Computed values

With PBE+D3(BJ), we obtain for an atomically thin sheet of PbZrS2F2 [#99] (2L) (remark: doubtful) a WF of 6.75 eV. Calculations on the (111) surface of Cu [Fm-3m] (6.2 Å film) with RPBE yield a WF of 4.47 eV. Experimentally, the (111) surface of Cu (Fm-3m) has a work function of 4.94 eV (single crystal, (111) face, clean surface). With DFT (LDA), we obtain for a neutral germanium-on-tellurium antisite (Ge_Te) (next to 3 Ge and 3 Sb) in a sheet of GeSb2SeTe3 (28-site supercell) (remark: doubtful) a WF of 5.26 eV. Calculations on the (111) surface of L12 NaPb3 (8.4-Å-thick slab) with revPBE+D3(BJ) yield a WF of 3.68 eV. With DFT (LDA), we obtain for the (100) surface of HfZr5Au2Ag [Fmm2] (6.9 Å film) a WF of 3.44 eV. Calculations on the (100) surface of WMoN2 [Imm2] (7.1 Å film) with DFT-PBEsol yield a WF of 4.51 eV. Calculations on the (111) surface of LuGa3 [Pm-3m] (7.2 Å film) with DFT-r2SCAN yield a WF of 4.14 eV. Calculations on the (001) surface of tin (Sn) [#64] (9.7-Å-thick slab) with DFT-r2SCAN yield a WF of 4.10 eV. When Sn (I41/amd) is measured, the work function is 4.42 eV. Calculations on the (001) surface of thorium monoantimonide (ThSb) [#225] (12.6-Å-thick slab) with DFT-r2SCAN yield a WF of 3.45 eV. With DFT-PBE, we obtain for the (11-20) surface of CoAg [#187] (8.1-Å-thick slab) a WF of 4.19 eV. With DFT-PBEsol, we obtain for the (11-20) surface of WSiC2 [#186] (6.2-Å-thick slab) a WF of 4.84 eV. With DFT-PBEsol, we obtain for the (010) surface of Ru5Pt [#59] (19.3-Å-thick slab) a WF of 5.31 eV. Calculations on arsenic on the oxygen site (As_O) in a sheet of tin monoxide (SnO) (25% As substitution) with DFT (LDA) (remark: doubtful) yield a WF of 3.96 eV. Calculations on the (010) surface of Ti2HfCN2 [#44] (8.7-Å-thick slab) with DFT-PBE yield a WF of 2.79 eV. Calculations on a thin film exposing the (010) face of AuCuSn2 (approximately 11 Å in thickness, {0001}-oriented in the parent hexagonal frame, lead in place of the outermost tin) with DFT-PBEsol yield a WF of 4.20 eV. Calculations on the (110) surface of cobalt (Co) [#225] (6.1-Å-thick slab) with DFT-PBEsol yield a WF of 4.61 eV. In experiments on Co (fcc, Fm-3m), the work function is 5 eV. Calculations on the (110) surface of PtNiSi2 [#99] (6.9-Å-thick slab) with DFT (LDA) yield a WF of 5.21 eV. With DFT-PBE, we obtain for the (100) surface of Mg4PdZn [C2/m] (5.0 Å film) a WF of 3.53 eV. Calculations on the (110) surface of Hf2MnCo [P4/mmm] (4.4 Å film) with DFT (LDA) (remark: doubtful) yield a WF of 3.74 eV. With DFT-PBE, we obtain for the (010) surface of Nb2AsP [Imm2] (5.1 Å film) a WF of 4.49 eV. Calculations on the (100) surface of ordered Ta0.5Nb0.5As0.5P0.5 [#44] (6.7-Å-thick slab) with RPBE yield a WF of 4.26 eV. With DFT-PBEsol, we obtain for the (10-10) surface of NiAs-type CrTe [P63/mmc] (14.0 Å film) a WF of 4.55 eV. With DFT (LDA), we obtain for an atomically thin sheet of Hf3TaSe8 [#12] (2L) a WF of 5.38 eV. Calculations on the (101) surface of cupric oxide (CuO) [#131] (7.7-Å-thick slab) with DFT (LDA) yield a WF of 5.81 eV. In experiments on CuO (tenorite, C2/c), the work function is 5.3 eV.